Simulation summary

## Be1 Hg1 Te2 [I-42d, #122]
HSE06 results
calculated E_g^dir: 1.88 eV
ρ: 6.91 g cm⁻³
formation energy ΔE_cp relative to the most competing phases: 24 meV/atom

## Cu2Ga2Se3S [C2]
HSE06 results
calculated E_g^dir: 1.54 eV
experiment: CuGaS0.5Se1.5 (alloy, I-42d): band gap 1.87 eV (experimental value quoted from Samanta)

## Ag2 Ge1 Hg1 Se1 Te3 [Cm, #8]
HSE06 results
calculated E_g^dir: 0.52 eV

## Mg1 Na1 Sb1 [P4/nmm, #129]
rev-vdW-DF2 results
calculated E_g^dir: 1.18 eV